DFT results

| Formula | Space group | System | Theory | Remark | Result | lab value |
|---|---|---|---|---|---|---|
| NiSi | Pmmn | (010) surface, 6.6 Å film | MACE-MPA-0 (machine-learned potential) | doubtful | surface energy per unit area 1.67 J/m² | - |
| S3 Sc4 Se3 | - | sheet | PBE | - | lattice parameter a 3.807 Å; cell parameter along the b axis 6.595 Å; distance between the outermost atomic planes 6.325 Å | - |
| Mg3 Se4 Zn1 | Pm3̄m | - | PBE+D3 | - | calculated energy gap 0.00 eV | - |
| gamma-GaSe | R3m | sheet, 4 layers | HSE06@PBE | - | calculated energy gap 1.77 eV | GaSe (R3m): band gap = 3.0 eV (film, doped, 2 layers, 77 K, Scanning tunnelling spectroscopy) |
| Zr6CN5 | P2/m | O substituting for N (site 3 of 3), 1 in 10 | PBEsol | - | density of states within about 0.4 eV of the Fermi energy 0.306 states/eV per atom | - |
| Sn2SSe | Pmn21 | (100) surface, 4.1 Å film | vdW-DF | - | IP 4.95 eV | - |
| Ni1 Si2 Zr1(100) surface | Pmn2₁ | 5.8 Å thick | LDA | - | calculated energy gap 0.00 eV | - |
| Al2 Ga1 In1 O6 | R3 | - | SevenNet-l3i5+D3(BJ) (machine-learned potential) | - | E_f -2.39 eV/atom | - |
| MoCrS2Se2 | P3m1 | - | r²SCAN+rVV10 | - | Voigt–Reuss–Hill shear modulus 27.46 GPa; VRH Young's modulus 69.51 GPa; C11 193.4 GPa; C12 51.39 GPa; C13 16.55 GPa | - |
| andalusite (Al₂SiO₅) | - | Sn_Al center (6-fold site), 1/8 substitution | r²SCAN | - | lattice parameter a 7.834 Å; cell parameter along the b axis 7.977 Å; cell parameter along the c axis 5.733 Å; average of the 6 shortest interatomic distances from the doping site 2.186 Å; ΔV_atom/V_atom 4.910 % | - |
| 2H-MoSe₂ | - | Bi_Mo center, 1/8 substitution | TPSS | doubtful: it includes the strain energy of another functional's geometry | substitution energy E_sub 5.02 eV | - |
| hexagonal V₅Si₃ | - | Cᵢ⁰ center, periodic cell with 32 atoms | r²SCAN | doubtful: a missing or small moment may come from starting with too little spin, or none | density of states within about 0.4 eV of the Fermi energy 0.734 states/eV per atom | - |
| Ge2 Hf1 Ru2 Sr1(100) surface | Pmn2₁ | 8.8 Å thick | PBE | - | mean nearest-neighbor separation 2.551 Å; slab thickness between the outermost nuclei 7.623 Å; smallest interatomic separation 2.415 Å | - |
| GaAlN2 | P3m1 | (11-20) surface, 9.4 Å film | PBE | doubtful: it includes the strain energy of another functional's geometry | surface energy per unit area 2.01 J/m² | - |
| Ga1 In1 Se2 | R3m | - | PET-OMAD-S+D3(BJ) (machine-learned potential) | - | lowest q = 0 optical phonon frequency ν_opt (minus sign if imaginary) 40.61 cm-1 | - |
| C2 Mo1 Si1 | P4̄m2 | Ga_Mo center, 1/8 substitution | PBEsol | - | substitution energy E_sub -0.92 eV | - |